AlGa2N3 in P63mc, [0001], [11-20] shear strain component = +3.38% / PBE0@PBE / calculated smallest valence-to-conduction band gap at the same k-point 4.446 eV; vs experiment: AlGa2N3 (alloy, P63mc): band gap 4.09 eV (film, photoluminescence peak)
ferruccite (NaBF4) in Cmcm, biaxial ε_∥ = +1%, (100) plane / HSE06@PBE / calculated smallest valence-to-conduction band gap at the same k-point 10.47 eV
half-Heusler BiNiSc / HSE06 / calculated smallest valence-to-conduction band gap at the same k-point 1.364 eV
4H-SiC in P63mc, biaxially strained by -1.5% in the (10-10) plane, cell otherwise fixed / GFN1-xTB (tight binding) / calculated smallest valence-to-conduction band gap at the same k-point 3.113 eV; vs experiment: unstrained SiC (3C, F-43m): smallest direct gap 6.0 eV (298 K)
MoWS4, free-standing 2D crystal, uniaxial ΔL/L_0 = -1.5% along the in-plane direction orthogonal to a shortest lattice vector / HSE06 / calculated smallest valence-to-conduction band gap at the same k-point 2.275 eV
MoSeTe, free-standing 2D crystal / HSE06 / calculated smallest valence-to-conduction band gap at the same k-point 1.773 eV
GaInSTe in Pmn21, uniaxial strain ∥ [100]: +3%, transverse dimensions constant / revPBE+D3(BJ) / calculated smallest valence-to-conduction band gap at the same k-point 0.958 eV
HfLi8O6 in R-3 / HSE06@PBE / calculated smallest valence-to-conduction band gap at the same k-point 7.433 eV
Ba2OI2 in Cmmm, under uniaxial strain of -2% in the [010] direction / WC / calculated smallest valence-to-conduction band gap at the same k-point 2.603 eV
AlSc2YN4 in I4/mmm, at a pressure of 6 GPa / HSE06 / calculated smallest valence-to-conduction band gap at the same k-point 1.327 eV
1T-HfS2 in P-3m1 / LDA / calculated smallest valence-to-conduction band gap at the same k-point 1.652 eV
gamma-Li3AsO4, biaxial ε_∥ = +1.5%, (001) plane / PBE0@PBE / calculated smallest valence-to-conduction band gap at the same k-point 6.745 eV
Sn2S3Se in Pmc21, under uniaxial strain of +2.4% in the [010] direction / HSE06@PBE / calculated smallest valence-to-conduction band gap at the same k-point 1.592 eV
SrCdPF in P4/nmm / B3LYP / calculated smallest valence-to-conduction band gap at the same k-point 2.514 eV
Ga5ScN6 in R3 / LDA / calculated smallest valence-to-conduction band gap at the same k-point 2.288 eV
Al3In2BN6 in P3m1 / optB88-vdW / calculated smallest valence-to-conduction band gap at the same k-point 0.235 eV